Computed values

[DFT-r2SCAN] TlCu3In6SiTe13 (P1): bulk modulus B = 25 GPa
[DFT-r2SCAN] LiSiB (F-43m): bulk modulus B = 121 GPa
[r²SCAN+rVV10] MgIn4N5 (I-4): bulk modulus B = 133 GPa
[DFT-r2SCAN] Na2BaO (I4/mmm): bulk modulus B = 17 GPa
[r²SCAN+U] Cu2NiTiO4 (P2/c): bulk modulus B = 154 GPa
[DFT-r2SCAN] BaSrHgSn (P4/nmm): bulk modulus B = 31 GPa
[DFT-PBEsol] FeCoB2 (Pmc21): bulk modulus B = 323 GPa
[DFT-r2SCAN] Cs3Al3OSe4S (P-1): bulk modulus B = 14 GPa
[DFT-r2SCAN] TiO2 (C2/m): bulk modulus B = 82 GPa [measured: TiO2 (rutile, P42/mnm): bulk modulus 206 GPa]
[r²SCAN+U] CoFe3(PO4)4 (Pm): bulk modulus B = 61 GPa
[r²SCAN+U] CrTaO4 (Pmc21): bulk modulus B = 123 GPa [measured: CrTaO4 (alloy, P42/mnm): bulk modulus 181 GPa]
[r²SCAN+rVV10] Hg2GaTe3I (Pmn21): bulk modulus B = 23 GPa
[r²SCAN+rVV10] Cu2HgSiTe4 (Pmn21): bulk modulus B = 56 GPa
[r²SCAN+U] Mn2TiO6 (P42/mnm): bulk modulus B = 241 GPa
[DFT-r2SCAN] Ca4Tm9H4O8F15 (P21/m): bulk modulus B = 115 GPa
[DFT-r2SCAN] TaCoSi (F-43m): bulk modulus B = 219 GPa
[DFT-r2SCAN] YVB4 (P6/mmm): bulk modulus B = 218 GPa
[DFT-r2SCAN] Al3Si9O3N13 (P63/m): bulk modulus B = 228 GPa
[DFT-r2SCAN] Nb2MoBe2C4 (R-3m): bulk modulus B = 287 GPa
[DFT-PBEsol] Li3NiIr5Zn (Cm): bulk modulus B = 193 GPa
[DFT-r2SCAN] NaSc4B4O2N (P-3m1): bulk modulus B = 160 GPa
[r²SCAN+rVV10] MgAl2S4 (R-3m): bulk modulus B = 43 GPa
[DFT-r2SCAN] Hf2Ti3GeO12 (Pc): bulk modulus B = 193 GPa
[DFT-r2SCAN] CdAlSiAs3 (Cc): bulk modulus B = 70 GPa